tetragonal ordered Sn0.25Ge0.25Si0.5 (No. 122) | HSE | theoretical band gap 1.04 eV
tetragonal ordered HgSe0.5S0.5 (No. 115) | r2SCAN+rVV10 | elongation of the equilibrium shape 1 | flatness of the equilibrium shape 1.022 | share of the equilibrium shape on its main form of face 43 % | mean surface energy of the equilibrium shape 0.29 J/m² | formation energy of a 5 nm particle -0.145 eV per atom | sphericity of the equilibrium shape 0.92
monoclinic BiYCa2O6 (No. 14) | G0W0 with spin-orbit coupling | theoretical band gap 4.43 eV
chalcopyrite copper indium diselenide | HSE | theoretical least direct gap 0.78 eV | theoretical band gap with spin-orbit coupling 0.69 eV; vs experiment: band gap = 1.01 eV, band gap = 0.98 eV (chalcopyrite)
V5InC2 (Immm) | r²SCAN | net moment 0.00 μB/atom
monoclinic VAl2O5 (No. 15) | r²SCAN | volume 9.2 Å³/atom
half-Heusler MgLiSb (No. 216) | r2SCAN+rVV10 | volume 24.1 Å³/atom
rhombohedral SnZrO3 (No. 148) | HSE06+D3 | volume 16.6 Å³/atom
orthorhombic Y4CN(110) surface (No. 74) | r2SCAN+rVV10 | work function 2.74 eV
zincblende magnesium sulfide | r2SCAN+U, scaled to measurement | energy of Mn²⁺'s emission from r2SCAN+U 2.39 eV
Nb2Te (C2/m), (001) surface | RPBE | adsorption energy of O by RPBE -0.26 eV | adsorption energy of H2O by RPBE -0.25 eV | adsorption energy of O less that of H2O by RPBE -0.01 eV
monoclinic Nb16V15O80As (No. 8) | r²SCAN | density 3.25 g/cm³ | energy above competing phases 1 meV/atom | cohesive energy 6.28 eV/atom
trigonal GaSrGeH (No. 156) | derived from a search for surface states (r2SCAN) | share of the crystal's semilocal gap that the face keeps 74 %
orthorhombic Cu6Pd6La (No. 71) | r²SCAN | volume 14.6 Å³/atom
tetragonal CrTa2B2 (No. 127) | r2SCAN+rVV10 | density 12.89 g/cm³ | energy above competing phases -25 meV/atom | cohesive energy 7.35 eV/atom | states at Fermi level 0.27 per eV per atom
hexagonal Zr2CAs (No. 194) | r²SCAN | net moment 0.00 μB/atom
InNaSi2O6 clinopyroxene | r²SCAN | bulk modulus 110 GPa; vs experiment: bulk modulus = 109 GPa (single crystal, single-crystal X-ray diffraction in a diamond anvil cell to 7.83 GPa)
monoclinic HgCu2GeSe2S2 (No. 5) | r2SCAN+rVV10 | shear modulus 26 GPa | Young's modulus 69 GPa
rhombohedral CuPr4S3 (No. 166) | r²SCAN | shear modulus 36 GPa | Young's modulus 93 GPa
tetragonal Sn2Sc(118) surface (No. 141) | r²SCAN | surface energy 0.85 J/m2
Nd2Fe4Ir13 (R3m) | r²SCAN | shear modulus 104 GPa | Young's modulus 272 GPa
Fe5Ir7 (Cmmm), neutral Fe vacancy, Fe-rich | r²SCAN | defect formation energy 1.85 eV
monoclinic Bi16Al31PdP16 (No. 5) | r2SCAN+rVV10 (remark: the magnetic order is undecided) | net moment 0.02 μB/atom
tetragonal Cd2SiTe4 (No. 82) | HSE | theoretical least direct gap 1.84 eV | theoretical band gap with spin-orbit coupling 1.56 eV
monoclinic MgAg2SiS4 (No. 7), neutral S monovacancy (V_S) | HSE06+D3 | change of the net moment by a vacancy 0.00 μB
SbSiTe3 (R-3) | G₀W₀@r2SCAN (with r2SCAN's spin-orbit coupling added) | theoretical least direct gap by G0W0 with spin-orbit coupling 0.79 eV | theoretical excess of the least direct gap over the band gap by G0W0 with spin-orbit coupling 0.00 eV
orthorhombic La3B2N4 (No. 71) | r²SCAN | elongation of the equilibrium shape 1.25 | flatness of the equilibrium shape 1.062 | share of the equilibrium shape on its main form of face 42 % | mean surface energy of the equilibrium shape 1.19 J/m² | formation energy of a 5 nm particle -1.377 eV per atom | sphericity of the equilibrium shape 0.92
rhombohedral Ca3GeN3 (No. 148) | HSE | theoretical band gap 1.26 eV
orthorhombic AlIr3Sc2 (No. 65) | r²SCAN | shear modulus 101 GPa | Young's modulus 260 GPa
tetragonal PdVTi2 (No. 123) | r²SCAN | energy of formation -0.35 eV/atom
Ti2PdCu2 (P4/nmm) | r²SCAN | density 7.71 g/cm³ | energy above competing phases 13 meV/atom | cohesive energy 4.56 eV/atom | states at Fermi level 0.41 per eV per atom
monoclinic barium orthotitanate | r2SCAN+rVV10 | energy of formation -3.35 eV/atom; vs experiment: formation enthalpy = -2233.4 kJ/mol (monoclinic, 298 K)